According to GGA-PBEsol, Bi4Pb7Se13 in C2/m has a lattice constant a of 13.995 Å, a lattice constant b of 4.205 Å, a lattice constant c of 23.454 Å and a cell angle β of 96.69 degrees. In the lab, Bi4Pb7Se13 (C2/m) shows a = 13.991, b = 4.262, c = 23.432 Å (300 K, on the paper's own axes).